formula & case & theory & cell volume per atom [Å³ per atom] & measured \\
\hline
antifluorite Be$_2$C & at 5 GPa & PBEsol & 6.5 & Be2C (Fm-3m) at ambient pressure: volume = 6.77 Å³/atom (diffraction) \\